Simulation summary

[SCAN+rVV10] ordered Sn0.25Si0.25Ge0.5 in C222, No. 21, neutral tin on the germanium site (SnGe) (site 1 of 2), 24-atom cell, μ_i = μ_i(pure element) (remark: doubtful: it includes the strain energy of another functional's geometry): defect formation energy = 0.28 eV
[rev-vdW-DF2] Ti12Al4C7P in P-6m2, No. 187, distant dopant pair: density of states within about 0.4 eV of the Fermi level = 0.358 states/eV per atom
[rev-vdW-DF2] PtSeTe in P-3m1, No. 164, neutral tellurium self-interstitial (Te_{i}), 24-atom host supercell: density of states within about 0.4 eV of the Fermi level = 0.389 states/eV per atom
[HISS] face-centered cubic Zr (110), 7.9 Å thick (remark: doubtful: it includes the strain energy of another functional's geometry): surface energy = 1.77 J/m2; vs lab value: Zr (α (hcp), P63/mmc): mean surface energy 1.9 J/m²
[DFT-HSE06] LaLuO3 in Pnma, Ba substituting for La, 1 in 8 (remark: doubtful: the run may have ended in a false, metastable or unconverged electronic or spin state): computed widest gap near the Fermi level = 6.284 eV, computed gap between filled and empty levels = 0.000 eV; vs lab value: undoped LaLuO3 (perovskite, Pnma): optical gap 5.6 eV
[DFT-HSE06] CdNiF4 in Cmmm, (100) surface, 10.4 Å film (remark: doubtful): computed band gap = 4.53 eV
[HSE06@PBE] AgP2BiSe6 in R-3, No. 148, ultrathin sheet, N = 2 layers: computed band gap = 2.35 eV; vs lab value: AgP2BiSe6 (R-3): band gap 1.6 eV (an indirect gap, at 20 K, by optical transmission, on a thin flake)
[DFT-PBEsol] HfSnS2Se2 in C2, No. 5, phosphorus incorporated on the sulfur sublattice (PS) (3-fold site), sublattice concentration 1/8: substitution energy = 1.72 eV
[DFT-r2SCAN] Ca2Cu4SiGe in P-3m1, (10-10) surface, 7.1 Å film (remark: doubtful): work function = 3.33 eV
[DFT-HSE06] Pb3SnS4 in P21/m, (010) surface, 4.1 Å film: surface energy = 0.13 J/m2
[DFT-PBEsol] Ba3NbFe2O9 in P-3m1, No. 164, neutral iron vacancy (VFe), 30-atom host supercell (remark: doubtful: the average over energy may be far from the value at the Fermi level itself, and can even change the other way): density of states within about 0.4 eV of the Fermi level = 0.182 states/eV per atom, spin polarisation near the Fermi level = 5.93 %
[DFT-PBEsol] ZrRuCoGa in F-43m, (110) surface, 6.5 Å film: surface energy = 2.19 J/m2
[DFT-HSE06] ScRhCu4 in F-43m, No. 216, neutral scandium on the copper site (ScCu), 24-atom host supercell: density of states within about 0.4 eV of the Fermi level = 0.442 states/eV per atom
[DFT-HSE06] Cd6STe5 in P3m1, No. 156, gallium incorporated on the cadmium sublattice (GaCd) (site 4 of 6), sublattice concentration 1/18 (remark: doubtful: it includes the strain energy of another functional's geometry): substitution energy = 1.32 eV
[MACE-MPA-0 (machine-learned potential)] RhBiS in P2_13, No. 198, tellurium incorporated on the bismuth sublattice (TeBi), sublattice concentration 1/8: substitution energy = 0.02 eV
[optB88-vdW] Ti2RhNiSb2 in R3m, No. 160, neutral titanium vacancy (VTi) (10-fold site), 24-atom cell, μ_i = μ_i(pure element) (remark: doubtful: it includes the strain energy of another functional's geometry): defect formation energy = -0.40 eV
[DFT-r2SCAN] Ti2N in P-31m, (11-20) surface, 10.2 Å film: mean distance to the nearest neighbour = 2.036 Å, distance between the film's outermost nuclei = 9.046 Å, shortest distance between two atoms = 1.932 Å
[DFT-PBEsol] Pd5ZnP in P4/mmm, neutral P-on-Zn antisite, 28-atom cell: density of states within about 0.4 eV of the Fermi level = 0.328 states/eV per atom
[DFT-HSE06] Sc4FeBi in C2/c, No. 15: computed band gap = 0.00 eV
[DFT-PBEsol] Sc6Al2CN in I4/mmm, No. 139, zinc incorporated on the aluminum sublattice (ZnAl), sublattice concentration 1/6: density of states within about 0.4 eV of the Fermi level = 0.394 states/eV per atom
[DFT (LDA)] TaWS2Se2, neutral selenium vacancy (VSe) (next to 1 Ta and 2 W) in a sheet, 36-atom cell, μ_i = μ_i(pure element) (remark: doubtful: it includes the strain energy of another functional's geometry): defect formation energy = 2.72 eV
[DFT-PBEsol] ordered Ba0.5Ca0.5S (11-20) in P6_3/mmc, No. 194, 4.2 Å thick: computed smallest direct gap = 2.397 eV
[DFT (LDA)] ScZnIn2 in Cmcm, (001) surface, 12.4 Å film: density of states within about 0.2 eV of the Fermi level = 0.759 states/eV per atom
[DFT-r2SCAN] ordered MgSe0.5Te0.5 in Cm, No. 8, copper incorporated on the magnesium sublattice (CuMg) (site 4 of 4), sublattice concentration 1/16: substitution energy = 3.23 eV